## PbBi2S4 (R-3m)
mBEEF results
mean electron effective mass: 0.26 m_e

## Rb2NaTa3O9 (P-3m1)
GGA-PBEsol results
shear modulus (Hill average): 125.8 GPa
Young's modulus (Hill average): 312.6 GPa
elastic constant C11: 364.2 GPa
elastic constant C12: 108.8 GPa
elastic constant C13: 134.6 GPa

## BaEu4Y (P4/mmm)
HSE results
remark: doubtful: it relaxed to a cell whose proportions differ from the given one's by over 8%
calculated band gap: 0.00 eV

## HfPdAgSn (F-43m)
HSE results
density of states within about 0.2 eV of the Fermi level: 0.300 states/eV per atom
mean Fermi velocity: 8.096 10⁵ m/s
shear modulus (Hill average): 21.76 GPa
Young's modulus (Hill average): 61.96 GPa
elastic constant C11: 137.8 GPa
elastic constant C12: 134.2 GPa

## γ-MoC (P-6m2), (0001) biaxial strain, ε∥ = +2%, ε⊥ = 0
HSE03 results
remark: without LO-TO splitting
highest zone-center phonon frequency: 585 cm-1

## InVO4 (I41/a), lattice parameters set to ScVO4 values
HISS results
calculated smallest direct gap: 4.221 eV

## Ba2LaS3 (P-3m1)
HSE results
density of states within about 0.2 eV of the Fermi level: 0.270 states/eV per atom
shear modulus (Hill average): 32.36 GPa
Young's modulus (Hill average): 81.44 GPa
elastic constant C11: 95.62 GPa
elastic constant C12: 30.47 GPa
elastic constant C13: 40.58 GPa

## B2 LiPd, (111) biaxial strain, ε∥ = +3%, ε⊥ = 0
GGA-PBEsol results
lowest optical phonon at the zone centre (negative if imaginary): 350.3 cm⁻¹

## TiCoGe (P-62m), +3.6% biaxial strain in the (0001) plane
WC results
net magnetic moment: 0.19 μB/atom

## Zr2TiSb (P4/mmm)
GGA-PBEsol results
bulk modulus: 117 GPa

## MgCd5S3Se3 (P3m1)
GGA-PBEsol results
remark: doubtful
mean electronic relative permittivity: 6.502
long-wavelength refractive index (mean over directions): 2.550

## Nb4SiC2P (P-6m2)
PET-OMAD-S (machine-learned potential) results
shear modulus (Hill average): 118.4 GPa
Young's modulus (Hill average): 298.7 GPa
elastic constant C11: 321.6 GPa
elastic constant C12: 123.4 GPa
elastic constant C13: 166.3 GPa
elastic constant C33: 325.6 GPa

## GeSi2 (P-3m1), under biaxial strain of -0.5% in the (0001) plane
PBEsol on HSE06 bands + SOC results
remark: doubtful
electron mobility at 300 K (mean over directions): 1298 cm²/(V s)
electron mobility at 300 K (in the strained plane, on average): 1282 cm²/(V s)
electron mobility at 300 K (normal to the strained plane): 1330 cm²/(V s)
hole mobility at 300 K (mean over directions): 1929 cm²/(V s)
hole mobility at 300 K (in the strained plane, on average): 2519 cm²/(V s)
hole mobility at 300 K (normal to the strained plane): 747.9 cm²/(V s)

## In3Al4P7 (R3m)
GGA-PBEsol results
mean electron effective mass: 0.36 m_e

## RuRh2In3 (P4/mmm)
r²SCAN results
calculated band gap: 0.00 eV

## BaAgN2 (P4/mmm)
WC results
bulk modulus: 83 GPa

## IrGe (Pnma)
HSE results
volume: 15.4 Å³/atom
experiment: volume 15.37 Å³/atom (diffraction)

## HfMn3P2 (I4mm)
r²SCAN results
density: 8.169 g/cm³
mean distance to the nearest neighbour: 2.454 Å
lattice constant a: 3.579 Å
lattice constant c: 12.86 Å
mean distance from the Mn site to its first shell of neighbours: 2.503 Å

## ordered Ba0.8Ca0.2Te (R-3m)
optB88-vdW results
remark: without LO-TO splitting
highest zone-center phonon frequency: 186 cm-1

## AuBiOTe (Cmme)
GGA-PBEsol results
volume: 21.2 Å³/atom

## BaSiF6 (R-3m), under uniaxial strain of +1% in the [0001] direction
DFT-LDA results
lowest optical phonon at the zone centre (negative if imaginary): -68.23 cm⁻¹

## Bi4O7 (P-1)
GGA-PBEsol results
volume: 15.4 Å³/atom
experiment: volume 15.47 Å³/atom (diffraction)

## IrB (Pnma)
GGA-PBEsol results
density of states within about 0.2 eV of the Fermi level: 0.115 states/eV per atom

## Zr5Mo (Cmmm)
PBEsol+DMFT results
largest lasting moment of a d shell in the paramagnet: 0.155 μB
largest instantaneous moment of a d shell: 1.732 μB
mass enhancement of the quasiparticles: 1.025